DFT results

Calculations on TiO2 [P42/nmc] with revPBE yield a V/N of 10.6 Å³/atom. In the lab, TiO2 (P42/mnm) shows a volume of 10.38 Å³/atom (diffraction).
With revPBE, we obtain for wurtzite gallium(III) arsenide [P6_3mc] ([11-20] axis strained by -2.25%, remaining dimensions unchanged) a lowest Γ-point phonon frequency excluding acoustic modes (imaginary reported as negative) of 53.35 cm-1.
With r²SCAN, we obtain for Cs4SeS4 [P-43m] (remark: doubtful) a hole eff. mass (directional harmonic avg.) of 7.014 mₑ.
Calculations on SrMnNO2 [P4/mmm] with PET-OMat-S (machine-learned potential) yield a lowest Γ-point phonon frequency excluding acoustic modes (imaginary reported as negative) of 116.8 cm-1.